DFT results

Task: estimate the HSE06 result for ZnHg4S5 (space group P3m1).
Answer: calculated electronic band gap 0.7 eV

Task: estimate the LDA result for zinc metavanadate (ZnV₂O₆) (space group C2/m, monoclinic) (on the lattice of CdV2O6).
Answer: calculated electronic band gap 2.2 eV
As measured, unstrained ZnV2O6 (C2/m) has a band gap of 2.09 eV (powder, diffuse reflectance).